Calculated properties

Sr2NF, (11-20)-cut slab, about 8 Å thick ({110} on the underlying cubic axes), with Br for the outermost F by PBE+D3(BJ) => ionization energy 2.7 eV
Zn2STe (P3m1), (11-20) face, 4.0 Å film by LDA => ionization energy 6.0 eV
CuPt-ordered AlGaAs2, (11-20) face, 4.0 Å film by GGA-PBEsol => ionization energy 5.5 eV
ferroelectric NaNO2, (100) face, 8.9 Å film by GGA-PBEsol => ionization energy 5.5 eV
diamond cubic Si, (111) face, 12.6 Å film, hydrogen-capped by RPBE => ionization energy 4.8 eV
GaAl4As5 (Imm2), (100) face, 8.1 Å film by RPBE => ionization energy 5.1 eV
MgHg2S2Se (P3m1), (11-20) face, 6.3 Å film by GGA-PBE => ionization energy 5.6 eV
3R-WS2 (R3m), two-dimensional crystal, 4 layers by GGA-PBE (remark: doubtful) => ionization energy 4.9 eV; vs observed: WS2 (R3m): ionisation energy 5.74 eV (film, 1 layer)
PbSiC2 (P3m1), (11-20) face, 3.4 Å film by PBE+D3(BJ) => ionization energy 5.0 eV
rutile-type SiO2, (001) face, 5.4 Å film by HSE06@PBE => ionization energy 9.3 eV; vs observed: SiO2 (amorphous): ionisation energy 9.4 eV
cristobalite-type BAsO4 (I-4), (100) surface, 9.0 Å film by HSE06@PBE => ionization energy 9.8 eV
Bi3SbSeTe5 (Cm), two-dimensional crystal, 3 layers by r²SCAN+D3(BJ) (remark: doubtful) => ionization energy 4.7 eV
CsRbI2 (R-3m), (11-20) face, 10.8 Å film by revPBE => ionization energy 4.8 eV
ScInO3 (R3c), (11-20) face, 10.8 Å film by GGA-PBE => ionization energy 6.6 eV
zinc-blende SiGe (F-43m), (110) surface, 4.0 Å film, hydrogen-capped by HSE => ionization energy 5.5 eV
ZnHgSTe (P3m1), (11-20) face, 6.5 Å film by HSE06+D3(BJ) => ionization energy 6.2 eV